Calculated properties

ZnCdMnNbO$_{6}$ in No. 1, spins alternating (001) planes
functional: r²SCAN
crystallographic density D$_{x}$: 6.195 g/cc
nearest-neighbor distance averaged over all atoms: 1.948 Å

Ti$_{8}$N in No. 136
functional: PBEsol
crystallographic density D$_{x}$: 4.792 g/cc
nearest-neighbor distance averaged over all atoms: 2.363 Å
lattice parameter a: 9.579 Å
c-axis length: 2.998 Å
average distance from the Ti site to the atoms in its nearest-neighbour shell: 2.685 Å

Mn$_{4}$Pt$_{2}$CuAu in No. 21
functional: r²SCAN
crystallographic density D$_{x}$: 12.35 g/cc
nearest-neighbor distance averaged over all atoms: 2.655 Å
lattice parameter a: 5.373 Å
unit-cell edge length b: 8.088 Å
c-axis length: 5.387 Å
⟨d⟩ from the Au site to its 12 NNs: 2.759 Å

Au$_{3}$Sc$_{3}$S$_{3}$Te$_{2}$Se in No. 8
functional: PBEsol
crystallographic density D$_{x}$: 7.011 g/cc
nearest-neighbor distance averaged over all atoms: 2.492 Å
lattice parameter a: 6.749 Å
unit-cell edge length b: 14.28 Å
c-axis length: 5.728 Å
β (conventional cell): 97.08 deg

CdTe in No. 181
functional: PBEsol
crystallographic density D$_{x}$: 6.559 g/cc
nearest-neighbor distance averaged over all atoms: 2.838 Å
lattice parameter a: 4.527 Å
c-axis length: 10.27 Å
⟨d⟩ from the Cd site to its 4 NNs: 2.838 Å
experiment: CdTe (cubic, F-43m): density = 5.87 g/cm³ (300 K)

Mg$_{6}$S$_{5}$Se in No. 160
functional: r²SCAN
crystallographic density D$_{x}$: 2.302 g/cc
nearest-neighbor distance averaged over all atoms: 2.456 Å
lattice parameter a: 4.037 Å
c-axis length: 59.06 Å
⟨d⟩ from the Mg site to its 4 NNs: 2.469 Å

W4PtS10 in C2/m
functional: r²SCAN+rVV10
crystallographic density D$_{x}$: 7.335 g/cc
nearest-neighbor distance averaged over all atoms: 2.392 Å
lattice parameter a: 29.01 Å
unit-cell edge length b: 3.295 Å
c-axis length: 5.926 Å
β (conventional cell): 90.34 deg

Li$_{3}$CoC$_{4}$ in No. 71
functional: r²SCAN
crystallographic density D$_{x}$: 2.652 g/cc
nearest-neighbor distance averaged over all atoms: 1.737 Å
unit-cell edge length b: 4.221 Å
c-axis length: 11.02 Å
average distance from the Li site to the atoms in its nearest-neighbour shell: 2.480 Å

Pt$_{2}$Cd$_{2}$SeTe$_{3}$ in No. 139
functional: r²SCAN
crystallographic density D$_{x}$: 9.579 g/cc
nearest-neighbor distance averaged over all atoms: 2.801 Å
lattice parameter a: 5.735 Å
c-axis length: 11.35 Å
⟨d⟩ from the Pt site to its 6 NNs: 2.858 Å

Tl$_{2}$S in No. 164
functional: r²SCAN
crystallographic density D$_{x}$: 7.664 g/cc
nearest-neighbor distance averaged over all atoms: 2.932 Å
lattice parameter a: 4.185 Å
c-axis length: 6.296 Å
⟨d⟩ from the S site to its 6 NNs: 2.932 Å
experiment: a = 4.05, c = 6.063 Å (diffraction); Tl2S (carlinite, R-3): density = 8.39 g/cm³ (single crystal)

B$_{4}$N$_{2}$PBi in No. 8
functional: r²SCAN
crystallographic density D$_{x}$: 4.813 g/cc
nearest-neighbor distance averaged over all atoms: 1.628 Å
lattice parameter a: 15.36 Å
unit-cell edge length b: 2.705 Å
c-axis length: 5.237 Å
β (conventional cell): 99.22 deg

MoZr2TiN2 in Amm2
functional: r²SCAN
crystallographic density D$_{x}$: 6.957 g/cc
nearest-neighbor distance averaged over all atoms: 2.117 Å
lattice parameter a: 3.179 Å
unit-cell edge length b: 7.646 Å
c-axis length: 6.959 Å
⟨d⟩ from the Mo site to its 3 NNs: 2.141 Å

CuAs$_{2}$PtO$_{6}$ in No. 146
functional: PBEsol
crystallographic density D$_{x}$: 6.604 g/cc
nearest-neighbor distance averaged over all atoms: 1.903 Å
lattice parameter a: 5.479 Å
c-axis length: 14.64 Å
⟨d⟩ from the As site to its 6 NNs: 2.298 Å

Ba3SnBr2 in Immm
functional: r²SCAN
crystallographic density D$_{x}$: 4.575 g/cc
nearest-neighbor distance averaged over all atoms: 3.420 Å
lattice parameter a: 5.035 Å
unit-cell edge length b: 6.870 Å
c-axis length: 14.49 Å
⟨d⟩ from the Sn site to its 6 NNs: 3.413 Å

Cu2GaAlSe4 in Ama2
functional: r²SCAN
crystallographic density D$_{x}$: 5.134 g/cc
nearest-neighbor distance averaged over all atoms: 2.384 Å
lattice parameter a: 7.933 Å
unit-cell edge length b: 7.911 Å
c-axis length: 11.12 Å

Hf4O5 in I4/m
functional: r²SCAN
crystallographic density D$_{x}$: 12.45 g/cc
nearest-neighbor distance averaged over all atoms: 2.154 Å
lattice parameter a: 6.965 Å
c-axis length: 4.365 Å
⟨d⟩ from the Hf site to its 6 NNs: 2.223 Å